Task: estimate the PBE+U result for K3LiVO4 (C2/c).
Answer: V/N 16.8 A^3/atom

Task: estimate the PBE+D3 result for AgSbCl4 (P-1, No. 2) (remark: doubtful: it includes the strain energy of another functional's geometry).
Answer: formation enthalpy -0.60 eV per atom

Task: estimate the PBE result for Ti4S2Se3Te3 (P3m1, No. 156) (on the lattice of Mo4S2Se3Te3) (remark: doubtful).
Answer: DOS near E_F (about ±0.4 eV) 0.712 states/eV per atom

Q: What does PBE give for RuAl2B6 (R-3m) (R-3m order with 42% unlike pairs)?
A: The DOS near E_F (about ±0.4 eV) is 0.314 states/eV per atom and the energy per atom referenced to the R-3m-ordered phase with 67% unlike pairs is -7.678 meV per atom.

Q: What does PET-MAD-S 1.6 (machine-learned potential) give for Al3B5As8 (Cm)?
A: The frequency of the lowest Γ-point optical mode (negative values denote imaginary frequencies) is 72.71 cm^-1.

Task: estimate the PBEsol result for Pb3ZrTi2O9 (Pm) (+3.6% biaxial strain in the (001) plane).
Answer: V/N 13.8 A^3/atom

Q: What does r2SCAN give for Zn6AuNi5 (Pmmm, No. 47) (-1% uniaxial strain along [100])?
A: The DOS near E_F (about ±0.4 eV) is 0.319 states/eV per atom.

Q: What does LAK give for CuAl2 (Immm, No. 71)?
A: The DOS near E_F (about ±0.2 eV) is 0.344 states/eV per atom.

Q: What does PBE0 give for TiZrSr2O6 (P4/mmm, No. 123) (at 5 GPa)?
A: The calculated smallest valence-to-conduction band gap at the same k-point is 4.723 eV.

Q: What does GW (G0W0 from PBE) give for Al4As3Sb (P3m1, No. 156)?
A: The calculated energy gap is 1.40 eV.

Q: What does PBE+D3(BJ) give for GaInSSe (P3m1, No. 156) (-1.5% biaxial strain in the (0001) plane)?
A: The V/N is 24.7 A^3/atom.

Task: estimate the AM05 result for a 2D sheet of C (+1% uniaxial strain in its plane, at right angles to a shortest lattice vector) (remark: doubtful).
Answer: work function 4.27 eV

As measured, AlAgS2 (P3m1) has a volume of 18.14 Å³/atom (diffraction).
Q: What does PBE+D3(BJ) give for AlAgS2 (P3m1, No. 156)?
A: The V/N is 17.9 A^3/atom.

Task: estimate the PBEsol result for AlInO3 (R3m, No. 160) (-1% biaxial strain in the (11-20) plane) (remark: without LO-TO splitting).
Answer: maximum zone-center phonon frequency (no LO-TO splitting) 663 cm^-1

Task: estimate the r2SCAN+rVV10 result for MoNbS3Se (P3m1, No. 156).
Answer: DOS near E_F (about ±0.2 eV) 0.434 states/eV per atom

Task: estimate the r2SCAN+rVV10 result for SnWTe4 (P-6m2) (remark: doubtful: it includes the strain energy of another functional's geometry).
Answer: formation enthalpy 0.05 eV per atom